* epsilon-iron monosilicide: DFT-PBEsol shear modulus (Hill average) 150.3 GPa, Young's modulus (Hill average) 372.8 GPa, elastic constant C11 416.5 GPa, elastic constant C12 150.4 GPa, elastic constant C44 163.0 GPa, Poisson's ratio (Hill average) 0.240 [experiment: shear modulus 116.5 GPa (ultrasonic interferometry with synchrotron X-rays), Young's modulus 310 GPa, C11 316.7 GPa (single crystal, 300 K), C12 113 GPa (single crystal, 300 K), C44 139.2 GPa (single crystal, 6.5 K, ultrasonic pulse-echo)]
* Li₃AgSc₄Se₈ (#164), on the lattice of Li3AgLu4Se8: DFT-PBEsol shear modulus (Hill average) 23.44 GPa, Young's modulus (Hill average) 58.76 GPa, elastic constant C11 89.44 GPa, elastic constant C12 25.77 GPa, elastic constant C13 14.24 GPa, elastic constant C33 73.63 GPa
* AuCuS (Cmcm): optPBE-vdW shear modulus (Hill average) 16.77 GPa, Young's modulus (Hill average) 45.71 GPa, Poisson's ratio (Hill average) 0.363, longitudinal speed of sound in a polycrystal 3.056 km/s, transverse speed of sound in a polycrystal 1.418 km/s
* Ta₃PdIr₂ (#123): MACE-MPA-0 (machine-learned potential) shear modulus (Hill average) 94.74 GPa, Young's modulus (Hill average) 252.0 GPa, elastic constant C11 395.9 GPa, elastic constant C12 172.8 GPa, elastic constant C13 165.7 GPa, elastic constant C33 424.8 GPa
* Mg3Hg3Se5Te (P3m1): DFT (r2SCAN) shear modulus (Hill average) 14.66 GPa, Young's modulus (Hill average) 39.85 GPa, elastic constant C11 72.36 GPa, elastic constant C12 38.55 GPa, elastic constant C13 32.32 GPa, elastic constant C33 74.84 GPa
* CsTlZn₂P₂ (#164): DFT (LDA) shear modulus (Hill average) 28.39 GPa, Young's modulus (Hill average) 71.40 GPa, elastic constant C11 117.0 GPa, elastic constant C12 43.67 GPa, elastic constant C13 21.24 GPa, elastic constant C33 63.70 GPa
* In₃Sc₂N₅ (#12): PET-OMAD-S (machine-learned potential) shear modulus (Hill average) 100.7 GPa, Young's modulus (Hill average) 254.2 GPa, Poisson's ratio (Hill average) 0.262, longitudinal speed of sound in a polycrystal 6.698 km/s, transverse speed of sound in a polycrystal 3.802 km/s, elastic Debye temperature 549.3 K
* CdZn₃O₄ (#166): SevenNet-0+D3(BJ) (machine-learned potential) shear modulus (Hill average) 45.29 GPa, Young's modulus (Hill average) 125.1 GPa, elastic constant C11 241.8 GPa, elastic constant C12 151.1 GPa, elastic constant C13 134.3 GPa, elastic constant C33 262.6 GPa